La2InGaO6 (C2/m)
functional: SevenNet-l3i5 (machine-learned potential)
ΔEf: -2.6 eV per atom

W2Te3Se3 (P-1)
functional: r2SCAN meta-GGA
remark: doubtful: it includes the strain energy of another functional's geometry
ΔEf: -0.1 eV per atom

Cd3ZnS3Se (Cm)
functional: r2SCAN meta-GGA
ΔEf: -0.8 eV per atom

Ni2GaGe2 (Pmmn)
functional: r2SCAN+rVV10
ΔEf: -0.2 eV per atom

MgPbP2 (I-42d)
functional: PET-OMat-S+D3(BJ) (machine-learned potential)
ΔEf: -0.1 eV per atom

Na2InGaS4 (I-4)
functional: HSE06 hybrid DFT
ΔEf: -1.0 eV per atom

AgCo4MnTe8 (F-43m)
functional: GGA-PBEsol
ΔEf: -0.2 eV per atom

Hf2ZrTiS8 (Pm)
functional: r2SCAN+D3(BJ)
ΔEf: -1.8 eV per atom

Pb3SnS4 (C2/m)
functional: r2SCAN+SOC
remark: doubtful: it includes the strain energy of another functional's geometry
ΔEf: -0.5 eV per atom

Y9Al3S2O (P-3m1)
functional: DFT-LDA
remark: doubtful: it includes the strain energy of another functional's geometry
ΔEf: -1.1 eV per atom

Pd4P (I41/a)
functional: GGA-PBEsol
ΔEf: -0.4 eV per atom

Ba7Sr4Ca (P-3m1)
functional: HSE06 hybrid DFT
remark: doubtful: it includes the strain energy of another functional's geometry
ΔEf: 0.0 eV per atom

ZrTe2 (C2/m)
functional: DFT-LDA
ΔEf: -0.9 eV per atom
measured: ZrTe2 (P-3m1): formation enthalpy = -1.016 eV/atom (powder, 298.15 K, fluorine combustion calorimetry)

CuAgV2O6 (Immm)
functional: mBEEF
remark: doubtful: it includes the strain energy of another functional's geometry
ΔEf: -1.7 eV per atom

La2Ni3Au4 (Fmmm)
functional: DFT-LDA
remark: doubtful: it includes the strain energy of another functional's geometry
ΔEf: -0.5 eV per atom

RuCo4Ni3 (Pmm2)
functional: PET-OMat-S (machine-learned potential)
ΔEf: 0.1 eV per atom

AlP3 (R-3m)
functional: HSE06 hybrid DFT
remark: doubtful: it includes the strain energy of another functional's geometry
ΔEf: -0.3 eV per atom

Lu3NiGa2In2Ge (Amm2)
functional: PET-OMat-S (machine-learned potential)
ΔEf: -0.5 eV per atom

Ge2SeTe (Pmc21)
functional: r2SCAN+rVV10
ΔEf: -0.1 eV per atom

LiTaIrAl (F-43m)
functional: r2SCAN meta-GGA
ΔEf: -0.7 eV per atom

MgCdZn4S6 (Cm)
functional: PBEsol+D3
remark: doubtful: it includes the strain energy of another functional's geometry
ΔEf: -0.9 eV per atom

Cu3NiV4O14 (P1)
functional: HSE06 hybrid DFT
ΔEf: -1.9 eV per atom

TaTe3 (P2_1/m)
functional: r2SCAN+D3(BJ)
ΔEf: -0.3 eV per atom

V2Pt (Fmmm)
functional: optB88-vdW
remark: doubtful: it includes the strain energy of another functional's geometry
ΔEf: -0.3 eV per atom

Zr4Si4Te2SeS (I4mm)
functional: r2SCAN meta-GGA
ΔEf: -1.1 eV per atom

Rb2ZrBr3Cl3 (Fmm2)
functional: HSE06 hybrid DFT
ΔEf: -2.0 eV per atom

AgHg2InS4 (I-42m)
functional: rVV10
remark: doubtful: it includes the strain energy of another functional's geometry
ΔEf: -0.3 eV per atom

Y2Pd2Pt4Si (C2/m)
functional: SOGGA11
remark: doubtful: it includes the strain energy of another functional's geometry
ΔEf: -1.1 eV per atom

Zr3ScCo8Al4 (Pm-3m)
functional: HSE06 hybrid DFT
remark: doubtful
ΔEf: -0.5 eV per atom

chalcopyrite copper indium sulfide
functional: HSE06 hybrid DFT
ΔEf: -0.6 eV per atom
measured: formation enthalpy = -222 kJ/mol (give or take 0.034, from 902 to 1,110 K, by Knudsen-cell mass spectrometry)

LaYBi2 (R-3m)
functional: PET-OMat-S (machine-learned potential)
ΔEf: -1.0 eV per atom

Ru2CuAl3 (Cmmm)
functional: HSE06 hybrid DFT
remark: doubtful: it includes the strain energy of another functional's geometry
ΔEf: -0.8 eV per atom